Simulation summary

| Compound | Symmetry | Theory | V/N [Å3/atom] | measured |
|---|---|---|---|---|
| NbNO | I4_1md | AM05 | 13.1 | NbNO (P21/c): volume = 10.65 Å³/atom (diffraction) |